DFT results

| formula | space group | case | lab value | method | remark | calculated smallest direct gap [eV] |
|---|---|---|---|---|---|---|
| cubic PbTiO3 | Pm-3m | - | - | DFT-HSE06 | - | 2.760 |
| LuGaYN3 | Imm2 | - | - | HSE06@PBE | - | 2.505 |
| Zr2SrBaO6 | P4/mmm, tetragonal | - | - | DFT-PBE | - | 3.264 |
| silicon(IV) oxide | I41/amd, tetragonal | - | SiO2 (P42/mnm): optical gap 8.75 eV (single crystal, 290 K, optical absorption threshold) | HSE06@PBE | - | 8.720 |
| Mg2ZnO3 | P-3m1 | -1% biaxial strain in the (0001) plane | - | GW (G₀W₀@PBE) | - | 5.740 |
| SnZnCu2S3Se | P1, triclinic | +3.6% axial strain in the [010] direction | - | WC | doubtful: the gap is so narrow that the bands may be crossed or inverted | 0.032 |
| NbTaO5 | Pm, monoclinic | - | - | HSE06@PBE | - | 4.341 |
| TiSr2N2I2 | I4/mmm, tetragonal | - | - | r²SCANh | - | 1.243 |
| BST 50/50 | P4mm, tetragonal | - | BaSrTi2O6 (alloy, Pm-3m): smallest direct gap 3.96 eV (film, optical transmittance) | DFT-HSE06 | - | 3.846 |
| YLuSi2O7 | C2/m | -0.5% biaxial strain in the (100) plane | - | HSE06@PBE | - | 6.685 |
| aluminium nitride | - | -1.5% axial strain in the [11-20] direction | unstrained AlN (adamantine, P63mc): band gap 6.2 eV (300 K) | GW (G₀W₀@PBE) | - | 5.898 |
| GeSi3 | Cm, monoclinic | -1.5% axial strain in the [100] direction | - | GLLB-SC | - | 0.977 |